First-principles data

compound  symmetry  method  remark  result  experiment
tetragonal LiBSe2  I-42d, tetragonal  DD-r2SCANH with spin-orbit coupling  -  DD-r²SCANH direct–fundamental gap difference Eg,dir − Eg 0.00 eV  -
trigonal CrN  P-3m1, trigonal  r2SCAN meta-GGA  -  formation energy -0.5 eV per atom  CrN (Fm-3m): formation enthalpy -117 kJ/mol, or -0.606 eV/atom (298 K)
K2PtI4  P4/mmm  r2SCAN meta-GGA  -  crystal density 4.35 g/cm³; signed distance to the hull of all other phases (positive above) 25 meV/atom; cohesion energy 2.82 eV per atom  -
triclinic LiCuNi2O4  P-1, triclinic  r2SCAN meta-GGA  -  volume 9 Å³ per atom  -
tetragonal Pa3Os2RhP3  I4_1md, tetragonal  r2SCAN meta-GGA  -  formation energy -1.0 eV per atom  -
monoclinic La3BiSe3  Cc, monoclinic  r2SCAN+rVV10  -  crystal density 7.17 g/cm³; cohesion energy 5.37 eV per atom  -
trigonal La2HgCd2As4  P3m1, trigonal  r2SCAN meta-GGA  -  crystal density 6.79 g/cm³; signed distance to the hull of all other phases (positive above) 10 meV/atom; cohesion energy 3.33 eV per atom; DOS at the Fermi level 0.04 per eV per atom  -
tetragonal RbMn2Sb2  I4/mmm, tetragonal  r2SCAN meta-GGA  -  magnetic moment per atom 0.0 μB per atom  -
hexagonal Lu3NS3  P6_3/m, hexagonal  r2SCAN meta-GGA  -  crystal density 6.85 g/cm³; signed distance to the hull of all other phases (positive above) 127 meV/atom; cohesion energy 5.90 eV per atom  -
orthorhombic perovskite NaOsO3  -  DFT (PBE)  -  modulus of rigidity 90 GPa; Young's modulus E 225 GPa  -
monoclinic ReN2  P2_1/c, monoclinic  r2SCAN meta-GGA  the crystal is unstable  negative of the reaction energy for O2 uptake 7.48 eV per molecule  -
Ca3AlSb3  Pnma  HSE06 hybrid DFT  -  calculated energy gap 0.8 eV  band gap 0.65 eV
monoclinic CaYb2WO6  P2_1/c, monoclinic  DFT (PBE)  -  volume 13 Å³ per atom  -
Pb3(PO4)2  C2/m  r2SCAN+rVV10  -  magnetic moment per atom 0.0 μB per atom  -
orthorhombic Cs2Mn3Te4  C222, orthorhombic  r2SCAN+rVV10  -  volume 35 Å³ per atom  Cs2Mn3Te4 (Ibam): volume 35.18 Å³/atom (108 K, diffraction)
cubic GdMnAu2  Fm-3m, cubic  r2SCAN meta-GGA  -  maximum local magnetic moment 7.09 Bohr magnetons; saturation magnetisation μ_0M_s 0.39 T; magnitude of the spin polarisation of the Fermi-level density of states 5 %; energy gain of the FM state over the most stable alternative spin configuration -23 meV per magnetic atom  -
orthorhombic TaOsP  Pnma, orthorhombic  DFT (PBE)  -  volume 14 Å³ per atom  -
rhombohedral Li4NCl  R-3m, rhombohedral  HSE06 hybrid DFT  -  calculated direct band gap 3.09 eV; crystal density 1.72 g/cm³; signed distance to the hull of all other phases (positive above) -11 meV/atom  -
dolomite-type BaSn(BO3)2  -  r2SCAN+rVV10  -  crystal density 4.86 g/cm³; cohesion energy 6.20 eV per atom  -
Pd3Te2  Cmcm  r2SCAN meta-GGA  -  bulk modulus B0 115 GPa  -
monoclinic PdSeO3  C2/m, monoclinic  HSE06+D3  -  formation energy -0.6 eV per atom  -
orthorhombic Li2MgGe  Pmmn, orthorhombic  r2SCAN meta-GGA  -  volume 17 Å³ per atom  -
rhombohedral CrWCl6  R3, rhombohedral  r2SCAN+U  -  formation energy -1.2 eV per atom  -
Sc(CN2)F  Pmmm  r2SCAN meta-GGA  -  calculated direct band gap 3.05 eV  -